Simulation summary

Compound	Space group	System	Functional	Atomic volume [A^3/atom]	lab value
Cd5ZnS4Te2	P3m1, no. 156	-	DFT-PBEsol	26.7	-
KNbCl6 (potassium hexachloroniobate(V))	R-3, no. 148	P = 8 GPa	DFT (r2SCAN)	21.3	-
zinc-blende GaN	F-43m	-	DFT (r2SCAN)	11.4	GaN (P63mc): volume = 11.52 Å³/atom (diffraction)
MgY2F8	C2/m, no. 12	+3% strain applied along the [010] axis	DFT (r2SCAN)	13.1	-
Cs3KAu2P2	Pm	-	hybrid DFT (HSE06)	34.2	-
Li2LaPd2	Fmmm, no. 69	-	DFT (r2SCAN)	19.6	-
PNO	P32	-	MACE-MPA-0 (machine-learned potential)	11.8	-
Sc2AsO	R-3m, no. 166	-	DFT (r2SCAN)	15.4	-